Simulation summary

In experiments on TiO2 (Pbcn), the band gap is 3.18 eV (powder, nanostructure, valence-loss EELS and UV-VIS diffuse reflectance). According to DFT-LDA, a potassium-for-titanium substitution in alpha-PbO2-type TiO2 (site fraction 1/8) (remark: doubtful: the moment doesn't fit the electron count, so bands are partly filled on this k-mesh) has a calculated widest gap near the Fermi level of 1.748 eV and a calculated gap between filled and empty levels of 0.000 eV. At the HSE03 level, MgSO4 in I-4 shows a calculated widest gap near the Fermi level of 7.233 eV and a calculated gap between filled and empty levels of 7.233 eV. According to HSE, Sb substituting for Si (site 1 of 3) in Ge3Si in P3 (11.1% Sb) has a calculated widest gap near the Fermi level of 0.537 eV and a calculated gap between filled and empty levels of 0.000 eV. According to HSE, a bromine-for-selenium substitution (next to 4 Zn) in ordered Cd0.5Zn0.5S0.25Se0.75 in P3m1 (site fraction 1/12) has a calculated widest gap near the Fermi level of 1.642 eV and a calculated gap between filled and empty levels of 0.000 eV.